DFT results

According to HSEsol, a neutral In vacancy defect (site 2 of 5) in In5PAs4 in No. 8 (supercell of 30 atoms) has a calculated energy gap between occupied and unoccupied states of 0.000 eV.
At the LDA level, a neutral Sb vacancy defect in PbSbO2Br in No. 107 (supercell of 25 atoms) (remark: doubtful) shows a net spin magnetization integrated over the cell of 0.001 μB and a maximum local spin moment of 0.000 μB.
At the LDA level, C1b NiMnSb shows a near-Fermi-level density of states (DOS, window half-width ≈ 0.2 eV) of 0.242 states/eV per atom, an avg. Fermi velocity vF of 8.126 10⁵ m/s, a spin polarisation near the Fermi level of 96.74 % and a maximum local spin moment of 3.898 μB. Experimentally, NiMnSb (F-43m) has an ordered moment of 3.85 μB (for Mn, XMCD sum rules).
At the GGA-PBEsol level, a slab model of the (010) surface of HfO2 (thickness t ≈ 8 Å) shows an EA of 1.8 eV.
At the PET-MAD-S 1.6 (machine-learned potential) level, monoclinic InGaO3 in C2/m shows a volume per atom of 12 Å³/atom. As measured, InGaO3 (P63/mmc) has a volume of 11.42 Å³/atom (diffraction).
At the r²SCAN level, a neutral H vacancy defect in Mg2H2O3 in No. 164 (supercell of 28 atoms) shows a net spin magnetization integrated over the cell of 1 μB and a maximum local spin moment of 0.628 μB.
At the GGA-PBE level, the (010) surface plane of α-SnS (4.0 Å slab) shows an average nearest-neighbor distance ⟨dNN⟩ of 2.557 angstrom, a z_max − z_min of the slab's atomic positions of 1.792 angstrom and a shortest interatomic distance of 2.557 angstrom.
According to r²SCAN, Ga2Al3P4As in Cm (remark: doubtful) has an electron band mass of 0.34 mₑ.
According to GGA-PBE, a sheet of HfZr3Sn4S8Se8 has a formation enthalpy of -0.9 eV/atom.
At the GGA-PBEsol level, the (100) surface plane of ZrGeO4 in No. 119 (5.8 Å slab) shows an E_vac − E_VBM of 6.4 eV.
According to HSEsol, a slab model of the (11-20) surface of Y2ScAlO6 (t ≈ 8 Å, outermost O atoms replaced with S) has a calculated Eg of 4.4 eV.
According to GGA-PBE, Sb replacing Zr (site 1 of 4) in ZrSiC2 in No. 160 (dopant: Sb, 25%) (remark: doubtful) has a net spin magnetization integrated over the cell of 0.152 μB and a maximum local spin moment of 0.086 μB.
According to WC, a neutral Ga-on-Al antisite in InGa2AlO6 in No. 146 (supercell of 40 atoms) has a calculated largest spacing between adjacent energy levels near the Fermi level of 2.517 eV and a calculated energy gap between occupied and unoccupied states of 2.517 eV.
At the PBE+D3(BJ) level, a sheet of In2SeS in P3m1 (1 layer) (remark: doubtful) shows an EA of 4.5 eV.
According to SevenNet-0 (machine-learned potential), La2YLuO6 in No. 156 has a formation enthalpy of -3.5 eV/atom.
According to LDA, NaLiTaNbO6 in No. 146 has an enthalpy of mixing ΔH_mix from the R3 end members NaLiNb2O6 and NaLiTa2O6 of 0.913 meV atom⁻¹.
According to GGA-PBE, the (110) surface plane of YScInN3 in No. 107 (7.1 Å slab) has an EA of 3.0 eV.
According to GGA-PBE, GaAl2 in No. 12 has a near-Fermi-level density of states (DOS, window half-width ≈ 0.2 eV) of 0.390 states/eV per atom.
According to GGA-PBEsol, the (11-20) surface plane of wurtzite BP (4.8 Å slab) (remark: doubtful: it includes the strain energy of another functional's geometry) has an E_surf of 1.9 J/m2.
At the r²SCAN level, the (001) surface plane of orthorhombic PdSn (12.6 Å slab) shows a near-Fermi-level density of states (DOS, window half-width ≈ 0.2 eV) of 0.445 states/eV per atom.
According to GGA-PBEsol, a neutral C vacancy defect in Nb2CN in No. 164 ((0001)-oriented, in-plane biaxial strain of +2%, supercell size 36 atoms) has a near-Fermi-level density of states (DOS, window half-width ≈ 0.4 eV) of 0.448 states/eV per atom.
At the GGA-PBEsol level, the (11-20) surface of Ga2AlN3 in P3m1 (4.7 Å film) shows an E_vac − E_VBM of 5.5 eV.
According to r²SCAN, P replacing S (site 5 of 6) in HfNbSnS6 in No. 156 (substituted fraction x = 1/24) has a near-Fermi-level density of states (DOS, window half-width ≈ 0.4 eV) of 0.212 states/eV per atom.
At the GGA-PBE level, a neutral Ca vacancy defect in CaGa2Sb2 in No. 166 (supercell of 35 atoms) shows a near-Fermi-level density of states (DOS, window half-width ≈ 0.4 eV) of 0.170 states/eV per atom.
At the RPBE level, the (110) surface plane of TiCo2Hg in No. 225 (6.4 Å slab) shows a calculated Eg of 0.0 eV.
At the GGA-PBEsol level, Sb replacing Si in orthorhombic MgSiN2 (substituted fraction x = 1/8) shows an energy of substitution of 6.3 eV.
According to LDA, the (0001) surface plane of rhombohedral In2O3 (4.8 Å slab) has an EA of 4.7 eV. When In2O3 (Ia-3) is measured, the electron affinity is 4.3 eV.
At the LDA level, Sb replacing Si in SnSiO4 in No. 82 (substituted fraction x = 1/5) shows a net spin magnetization integrated over the cell of 0.926 μB and a maximum local spin moment of 0.163 μB.
According to TPSS, CsNaPdI2Br4 in No. 119 (remark: doubtful) has a reciprocal of the direction-averaged inverse hole effective mass of 1.078 mₑ.
At the GGA-PBEsol level, a neutral Ti vacancy (site 1 of 2) in BaSrTi2O6 in P4mm (30-atom cell) shows a net spin magnetization integrated over the cell of 3.989 μB and a maximum local spin moment of 0.533 μB.
According to rev-vdW-DF2, a neutral Te vacancy defect (next to 3 Ge and 3 Sc) in ScGe2SbTe5 in No. 156 (36-atom supercell, referenced to the pure elements) has a defect formation enthalpy ΔHf of 2.8 eV.
At the r²SCAN level, a neutral Cu-on-Ir antisite in IrCuAl4 in No. 97 (supercell of 24 atoms) shows a near-Fermi-level density of states (DOS, window half-width ≈ 0.4 eV) of 0.359 states/eV per atom.